First-principles data

According to r²SCAN, Sn8AuNi (C222) has a lattice constant a of 6.444 Å, a lattice constant b of 11.56 Å, a lattice constant c of 6.474 Å, a density of 8.301 g/cm³, a mean distance to the nearest neighbour of 2.728 Å and a shortest distance from Sn to its first shell of neighbours of 2.698 Å. At the GGA-PBEsol level, Cd2Ni3Y3N2 (R-3m) shows a theoretical band gap of 0.00 eV. According to r²SCAN, Ga5B3N7P (P3m1) has a density of states within about 0.4 eV of the Fermi level of 0.094 states/eV per atom. At the LDA level, InAlCdS2Te2 (C2) (remark: doubtful: it includes the strain energy of another functional's geometry) shows a formation energy of -0.58 eV per atom. As measured, unstrained MgGeO3 (Pbca) has an optical gap of 5.68 eV (polycrystal, 295 K, diffuse reflectance). At the HSE level, post-perovskite MgGeO3 (Cmcm) (+0.5% biaxial strain in the (001) plane) shows a theoretical smallest direct gap of 4.637 eV. At the HSE level, Hg2ZnS3 (Cc) shows a theoretical smallest direct gap of 1.191 eV and a median energy of the optical transitions of 5.609 eV. According to GGA-PBEsol, ordered ZrTe0.5Se0.5 (P-1) has a formation energy of -1.15 eV per atom. At the HSE level, VCaRbI2Cl4 (C2) (collinear AFM, moments changing sign from one (010) plane to the next) shows a net magnetic moment of 0.00 μB per atom. At the MACE-MPA-0 (machine-learned potential) level, Zr2K2O5 (C2/m) shows a formation energy of -2.87 eV per atom. At the GGA-PBEsol level, La2SiO2 (I4/mmm) shows a theoretical band gap of 0.00 eV. According to r²SCAN, Hf2Sn (I4/mmm) (+1.5% biaxial strain in the (001) plane) has a strain normal to the (001) plane of -1.123 %. According to HSE06+BSE, double perovskite Ba2YSbO6 (Fm-3m) (+4.5% shear strain between [110] and [001]) has a refractive index at 589 nm with excitons of 2.078. Experiment gives CaB6 (Pm-3m) a bulk modulus of 170 GPa (powder, synchrotron XRD in a diamond anvil cell at room temperature). According to GGA-PBEsol, CaB6 (Pm-3m) has a bulk modulus of 153 GPa. According to PET-OMAD-S (machine-learned potential), Bi4Li2CaBa (Imma) has a volume of 29.0 Å³ per atom. At the PBEsol+DMFT level, CoCaF5 (C2/m) (-2% equibiaxial strain in (001)) shows a largest lasting moment of a d shell in the paramagnet of 3.796 μB and a largest instantaneous moment of a d shell of 3.819 μB. According to MACE-MPA-0 (machine-learned potential), CaIr2Sn7 (I4/mmm) has a formation energy of -0.30 eV per atom. At the LDA level, SnY4PTe2 (Imma) (ordered, space group C2/m, 46% unlike pairs) (remark: doubtful: it includes the strain energy of another functional's geometry) shows a formation energy of -1.35 eV per atom. At the AM05 level, Pb3Ge2Sn (I-4m2) shows a volume of 34.5 Å³ per atom. At the EAM (force field) level, Co2PtAl4 (Imm2) (remark: doubtful: it relaxed to a cell whose proportions differ from the given one's by over 8%) shows a bulk modulus of 121 GPa. According to GW (G0W0 from PBE), Ba2PbTiO6 (Fm-3m) has a theoretical smallest direct gap of 2.609 eV. At the r²SCAN level, ZnMoF6 (P4/mmm) (P4/mmm order with 33% unlike pairs) shows a net magnetic moment of 0.27 μB per atom. At the SevenNet-l3i5 (machine-learned potential) level, BaNpO3 (Pm-3m) shows a shear modulus (Hill average) of 49.23 GPa, a Young's modulus (Hill average) of 129.8 GPa, an elastic constant C11 of 196.2 GPa, an elastic constant C12 of 80.44 GPa, an elastic constant C44 of 44.17 GPa and a Poisson's ratio (Hill average) of 0.318. At the MACE-MPA-0 (machine-learned potential) level, BaLa2SnO6 (R-3) shows a bulk modulus of 92 GPa. At the SCAN level, Ga2Al2Sb3As (P3m1) (remark: doubtful: it includes the strain energy of another functional's geometry) shows a formation energy of -0.23 eV per atom.